{"formula": "YRhPtAu", "sg": "Pmmm", "xc": "PET-OMAD-S (machine-learned potential)", "Hill shear modulus [GPa]": 68.19, "polycrystalline Young's modulus (Hill) [GPa]": 179.4, "ν_H": 0.315, "aggregate compressional wave velocity V_P [km s⁻¹]": 4.200, "polycrystalline shear wave velocity [km s⁻¹]": 2.181, "elastic Debye temperature θ_D [K]": 283.2}
{"formula": "monoclinic SrCaAg4S4", "sg": "C2/m", "xc": "PBEsol", "heat of formation [eV/atom]": -0.91}
{"formula": "tetragonal Ni5SiAs", "sg": "P4/mmm", "case": "uniaxial strain ε = +1% along [001]", "xc": "HSE06", "remark": "without LO-TO splitting", "highest-frequency Γ mode without LO–TO splitting [cm^-1]": 324}
{"formula": "γ-gallium selenide", "case": "uniaxial strain ε = +0.8% along [1-100]", "lab value": "unstrained GaSe (P63/mmc): volume 24.24 Å³/atom (diffraction)", "xc": "rev-vdW-DF2", "cell volume per atom [Å^3/atom]": 25.1}